Calculated properties

With r²SCAN, we obtain for Ba₂TeO₄ (#42) an effective hole mass mh* along the direction of largest mass of 8.24 mₑ, a density of states effective mass of holes mdh of 5.14 mₑ, a separation ΔE between the top valence band and the next lower band at the hole band edge of 1.24 eV and a minimum splitting between the top two valence bands near the VBM of 1.17 eV.
With r²SCAN, we obtain for NaI3O8 (P-421m) a net magnetic moment μ of 0.0 μ_B/atom.
With GGA-PBEsol, we obtain for NaSbF₆ (#149) a largest e33 over all crystal orientations of 0.03 C/m2, a d33,max of 6.2 pC/N, a highest longitudinal piezoelectric g constant of 164.8 mV m/N, a maximum shear piezoelectric coefficient of 15.4 pC/N, a hydrostatic piezoelectric coefficient dh of 0.0 pC/N and a maximum electromechanical coupling coefficient k_t² of 0.1 %.
With r²SCAN, we obtain for Sn₂Y (#63) a density of 6.85 g/cm3, an E_compound − E_competing phases of -20 meV per atom, an E_coh of 4.19 eV per atom and a DOS at the Fermi level of 0.39 per eV per atom.
With GGA-PBEsol, we obtain for CuRbTe (#194) an isochoric thermal pressure coefficient γV at 300 K calculated with PBEsol of 1.86 MPa/K and an adiabatic temperature rise per unit pressure at 300 K (PBEsol) of 14.1 K/GPa.
Calculations on AlNbO4 (P2/c) with HSE06 yield a theoretical band gap of 4.8 eV.
With BEEF-vdW against the same mixture, we obtain for MgNiAl2 (Cmcm) (compare: mixture) a reaction energy for formation from competing phases with the BEEF-vdW functional of 22 meV per atom.
Calculations on PtCa₃Sr (#38) with r²SCAN yield a mean interband contribution to Im ε between 800 and 2500 nm of 31.5, a mean absorption cross section per unit volume of a small sphere in water at wavelengths from 700 to 1350 nm of 6.3 μm² per μm³ and a mean absorption cross section per unit volume of a small sphere in water at wavelengths from 400 to 700 nm of 58.6 μm² per μm³.
With r2SCAN+rVV10, we obtain for GaO₂H (#160) a volume of 9 A^3/atom. In the lab, GaO2H (Pnma) shows a volume of 8.19 Å³/atom (diffraction).
Calculations on Ti₂Ni₃Li₄O₉ (#12) with r2SCAN+U (remark: the magnetic order is undecided) yield a maximum local magnetic moment of 1.68 μ_B, a magnetization of 0.44 T and a FM stabilisation energy against the most favourable competing order of 0.0 meV per magnetic atom.
Calculations on LiFeAl2 (P4/mmm) with r²SCAN yield a density of 3.60 g/cm3, an E_compound − E_competing phases of 38 meV per atom, an E_coh of 3.54 eV per atom and a DOS at the Fermi level of 0.31 per eV per atom.
With Boltzmann equation in PET-OMat (on a structure that the potential relaxed and DFT didn't), we obtain for CoSbTe (#198) (temperature: 300, grain: 50) a phonon mean free path at which the normalized cumulative κL reaches 0.5 (BTE with an MLFF, T = 300 K) of 90.8 nm and a mean LTC in 50 nm grains at 300 K from Boltzmann transport calculations using a machine-learned force field of 4.4 W/(m·K).
Calculations on hexagonal La₂O₂S (#164) (temperature: 300) with Boltzmann equation in PET-MAD, on a structure that the potential relaxed and DFT didn't yield a mean LTC at 300 K (phonon Boltzmann equation, machine-learned force field) of 9.27 W/(m·K), a largest principal value of the lattice thermal conductivity tensor at 300 K (machine learning interatomic potential, phonon BTE) of 9.87 W/(m·K), a smallest eigenvalue of κ_lat (ML potential, phonon BTE, T = 300 K) of 8.08 W/(m·K), a κL,max/κL,min at 300 K (MLIP, BTE) of 1.22, an average isotopically pure lattice thermal conductivity at 300 K (BTE, machine-learning potential) of 9.30 W/(m·K) and a MLIP-predicted mean relative line width of the phonon modes at 300 K from the Peierls-Boltzmann equation of 1.8 %. In the lab, it shows a thermal conductivity of 0.05 W/(cm K) (hexagonal, single crystal).
With HSE06, we obtain for Hg2WTe2O8 (C2/c) a formation energy of -1.1 eV per atom.
With r2SCAN, from the optical spectrum, we obtain for Lu2Ni12P7 (P-6) a Drude plasma frequency of 1.91 eV.
Calculations on Cs2TlI3 (P-3m1) with r²SCAN yield a volume of 53 A^3/atom.
With r²SCAN, we obtain for Ni₂CaSi (#194) a formation energy of -0.5 eV per atom.
With anisotropic Eliashberg theory in r2SCAN, we obtain for Al₂GaY₅Si₇ (#187) a superconducting transition temperature from anisotropic Eliashberg theory with the r2SCAN functional of 5.9 K.
With r2SCAN, of the electrons alone, we obtain for K2MoO3F2 (Pna21) a refractive index of 1.663 and an optical birefringence of 0.045.
Calculations on IrTe₆Br₃ (#167) with r2SCAN+D4 yield a density of 6.34 g/cm3 and an E_compound − E_competing phases of -34 meV per atom.
Calculations on InNaSiO₄ (#62) with HSE06 yield a theoretical direct gap Eg^dir of 4.81 eV.
Calculations on Zn₃Ba₂As₂O₂ (#139) with r²SCAN yield a theoretical Kane energy parameter of the lowest vertical band-to-band transition of 1.86 eV and a theoretical absorption onset offset E_onset − Eg of 0.41 eV.
With r²SCAN, we obtain for LiOsAl2 (P4/mmm) a density of 7.45 g/cm3, an E_coh of 4.62 eV per atom and a DOS at the Fermi level of 0.206 per eV per atom.
With r2SCAN+rVV10, we obtain for Na2Li2CaP2 (R-3m) a formation energy of -0.8 eV per atom.